2H-WS2 [P63/mmc], +2.25% shear strain between [0001] and [1-100] / MN12-SX / calculated E<sub>g</sub> (direct) 2.383 eV; vs measured: unstrained WS2 (P63/mmc): smallest direct gap 2.0 eV (300 K, A exciton transition energy, exciton binding not added)
NiAu<sub>4</sub>Ag [P4/mmm, tetragonal] / EAM (force field) / polycrystalline shear modulus in the Voigt-Reuss-Hill approximation 33.40 GPa / E<sub>VRH</sub> 93.06 GPa / stiffness matrix element C11 204.1 GPa / stiffness matrix element C12 107.7 GPa / stiffness matrix element C13 133.7 GPa / stiffness matrix element C33 155.8 GPa
BaAg<sub>2</sub>TiF<sub>8</sub> [P2/m, monoclinic], +1.5% biaxial strain in the (100) plane, other dimensions held / r²SCAN / static dielectric constant κ 10.7
Co<sub>2</sub>AlGe [P4/mmm, tetragonal] / PBEsol (remark: without LO-TO splitting) / top zone-centre optical mode 354 cm^-1
Mg<sub>4</sub>AgPt<sub>3</sub>Sb<sub>4</sub> [P-43m, cubic] / r²SCAN-L (remark: doubtful) / DOS within ~0.4 eV of E<sub>F</sub> 0.318 states/eV per atom / ΔE<sub>mix</sub> vs. F-43m MgPtSb and F-43m MgAgSb -10.57 meV/atom
Ca<sub>3</sub>GaO [Pm-3m, cubic] / HSEsol / DOS within ~0.2 eV of E<sub>F</sub> 0.535 states/eV per atom
Li2WOF5 [Cm] / PET-OMat-S (machine-learned potential) / bulk elastic modulus 57 GPa
B<sub>2</sub>AsSb [R3m, rhombohedral] / PET-OMAD-S (machine-learned potential) (remark: without LO-TO splitting) / top zone-centre optical mode 664 cm^-1
YOH [R-3m, rhombohedral] / r²SCAN+D3(BJ) / static dielectric constant κ 13.5
calcio-olivine (C2S) / r²SCAN+D3(BJ)-ATM / enthalpy of formation -3.37 eV/atom; vs measured: formation enthalpy -2318 kJ/mol (γ (calcium olivine), 298 K)
TiMo<sub>5</sub>CuAg [Pmm2, orthorhombic] / HSE06 (remark: doubtful: it includes the strain energy of another functional's geometry) / enthalpy of formation 0.33 eV/atom
tantalum diphosphide [C2/m, monoclinic] / r²SCAN / ρ 8.435 g/cc / avg. NN distance r<sub>NN</sub> 2.456 Å / cell length a 8.862 Å / unit-cell parameter b 3.292 Å / length of lattice vector c 7.520 Å / conventional unit cell angle β 119.3 °; vs measured: density 8.41 g/cm³ (NbAs2 type), a = 8.869, b = 3.269, c = 7.499 Å (single crystal, single-crystal X-ray diffraction, on the paper's own axes)
zinc-blende CdSe [F-43m], -2.4% uniaxial strain along [111], other dimensions held / DD-r²SCANH / calculated electronic band gap 1.59 eV; vs measured: unstrained CdSe (zincblende, F-43m): band gap 1.7 eV (300 K)
AgGaSnO4 [I-4] / r²SCAN+D3(BJ) (remark: doubtful) / average high-frequency dielectric constant 3.823 / orientationally averaged refractive index in the long-wavelength limit 1.955
MoSi2-type Ti<sub>2</sub>Pd, -2.25% uniaxial strain along [100] / PBEsol (remark: without LO-TO splitting) / top zone-centre optical mode 318 cm^-1
Cu4Zr2Se3S3 [Cm], -4.5% biaxial strain in the (001) plane, other dimensions held / PET-MAD-S 1.6 (machine-learned potential) (remark: without LO-TO splitting) / top zone-centre optical mode 368 cm^-1
Sr2AlAsO6 [Fm-3m] / r²SCAN / cell length a 7.544 Å / ρ 5.774 g/cc / avg. NN distance r<sub>NN</sub> 2.018 Å / minimum distance from Sr to its nearest neighbors 2.667 Å / maximum first-shell Sr–neighbour separation r<sub>max</sub> 2.667 Å
Pt2AuZn3 [P4/mmm] / AM05 / lowest zone-center optical phonon frequency (negative if imaginary) 61.02 cm^-1
monoclinic TaRbOI4 [C2] / SevenNet-l3i5+D3(BJ) (machine-learned potential) / cell volume per atom 33.4 Å^3/atom
ScPd2Au [P4/mmm] / rVV10 / enthalpy of formation -0.82 eV/atom
In<sub>2</sub>AlGaS<sub>4</sub> [P1, triclinic] / PBEsol / bulk elastic modulus 23 GPa
tantalum mononitride [I4<sub>1</sub>md, tetragonal], +1.6% biaxial strain in the (001) plane / HSEsol / calculated electronic band gap 1.05 eV; vs measured: unstrained TaN (ε, hexagonal B35): band gap 0 eV (a metal, no gap)
Cd3Zn3S2Se4 [P3m1], +1.6% uniaxial strain along [1-100], other dimensions held / HSE06 / avg. NN distance r<sub>NN</sub> 2.491 Å / minimum distance from Cd to its nearest neighbors 2.544 Å / maximum first-shell Cd–neighbour separation r<sub>max</sub> 2.668 Å
La<sub>6</sub>SbPSe<sub>4</sub> [C2/m, monoclinic] / HSE06 / cell volume per atom 29.1 Å^3/atom